Calculations on P [R-3m] (at 6 GPa) with r²SCAN+D3(BJ) yield a lowest optical phonon frequency at Γ (imaginary shown as negative) of 66.75 1/cm. Calculations on tetragonal BaO2 with PET-MAD-S 1.6 (machine-learned potential) yield a cell volume per atom of 16.5 Å³/atom. When BaO2 (I4/mmm) is measured, the volume is 16.33 Å³/atom (diffraction). With MACE-MPA-0 (machine-learned potential), we obtain for Cs2TeN2 [R-3m] (remark: without LO-TO splitting) a highest optical phonon frequency at Γ of 2153 1/cm. Calculations on BiHBr2 [P63/mmc] with rVV10 yield a ΔEf of -0.50 eV atom⁻¹. With r²SCAN+D3(BJ), we obtain for Zr2Rh6B [Fm-3m] an electronic DOS in a window of about ±0.2 eV centered on the Fermi energy of 0.625 states/eV per atom. With WC, we obtain for AuGaSn [F-43m] a cell volume per atom of 22.4 Å³/atom. With LDA, we obtain for PbBrI [R-3m] ((0001) in-plane biaxial strain of -2%) a cell volume per atom of 35.0 Å³/atom. Calculations on AgCN [P6mm] with optB88-vdW yield a cell volume per atom of 17.2 Å³/atom. Calculations on AlB2P2As [Imm2] ((100) in-plane biaxial strain of +0.5%) with HSE06 yield a calculated band gap of 0.92 eV. Calculations on ordered In0.25Al0.75As [P3m1] with DSH yield a calculated minimum direct energy gap of 2.003 eV. Calculations on ordered InP0.5Sb0.5 [R3m] with N12 yield a shear modulus (VRH average) of 25.40 GPa, an isotropic Young's modulus in the Voigt–Reuss–Hill (VRH) scheme of 65.35 GPa, a stiffness matrix element C11 of 87.58 GPa, a stiffness matrix element C12 of 34.73 GPa, a stiffness matrix element C13 of 28.37 GPa and a stiffness matrix element C33 of 100.7 GPa. With PBEsol, we obtain for LiLa2AuO2Se2 [P-4m2] ((001)-plane biaxial strain: +2.4%, cell clamped out of plane) a calculated minimum direct energy gap of 1.092 eV. Calculations on Cs2AgAuTiS4 [C222] with MS-PBEl yield a cell volume per atom of 29.0 Å³/atom. With SOGGA, we obtain for ordered Ba0.25Sr0.25Ca0.5S2 [P2] a me* of 0.59 m0. With r2SCAN, we obtain for ordered Cd0.5Zn0.5S0.25Te0.75 [Pm] (same cell size and shape as Hg2Zn2STe3) (remark: without LO-TO splitting) a highest optical phonon frequency at Γ of 243 1/cm. Calculations on ordered In0.5GaAl0.5O3 [R-3] (at p = 10 GPa) with HSEsol yield a calculated minimum direct energy gap of 4.848 eV. Calculations on SrAlInSnO6 [R3] with LDA yield a cell volume per atom of 13.9 Å³/atom. With PBEsol, we obtain for TiV3O6 [R3] (remark: doubtful) a lowest optical phonon frequency at Γ (imaginary shown as negative) of 177.8 1/cm. With optPBE-vdW, we obtain for ordered Cs0.25Rb0.75I2 [Cm] a ΔEf of -1.37 eV atom⁻¹. Calculations on NbPt3 [Pm-3m] with AM05 yield a ΔEf of -0.51 eV atom⁻¹. Calculations on MgSnF6 [Fm-3m] with HSE06+BSE yield a ground-state direct-exciton binding energy of 2.642 eV, a lowest bright exciton energy of 5.600 eV and a real part of the complex refractive index at 589 nm with excitonic effects of 1.431. With r2SCAN, we obtain for LiAgS [Cmme] a cell volume per atom of 19.0 Å³/atom. With rVV10, we obtain for AsSe2S3F [P1] a crystallographic density Dx of 3.429 g/cm3, an average nearest-neighbour interatomic distance of 2.099 angstrom, a lattice constant a of 4.214 angstrom, a cell length b of 4.783 angstrom, a lattice constant c of 8.834 angstrom and a mean nearest-neighbour distance of S of 2.138 angstrom. Calculations on HfZr2PbO8 [I-42m] (at 5 GPa) with SevenNet-l3i5 (machine-learned potential) yield a cell volume per atom of 11.6 Å³/atom.